DFT results

* α-LiAlO$_2$ (R-3m, No. 166): HSE06 bulk modulus in HSE06 157 GPa, shear modulus in HSE06 113 GPa, Young's modulus in HSE06 273 GPa
* delafossite CuAlO2 (R-3m): HSE06 bulk modulus in HSE06 183 GPa, shear modulus in HSE06 83 GPa, Young's modulus in HSE06 216 GPa; vs experiment: bulk modulus = 200 GPa (high-pressure X-ray diffraction)
* Ta$_2$NbCo$_3$Si$_3$ (Imm2, No. 44): HSE06 bulk modulus in HSE06 223 GPa, shear modulus in HSE06 128 GPa, Young's modulus in HSE06 323 GPa
* ZnAlSiN$_3$ (I-42d, No. 122): HSE06 bulk modulus in HSE06 217 GPa, shear modulus in HSE06 129 GPa, Young's modulus in HSE06 323 GPa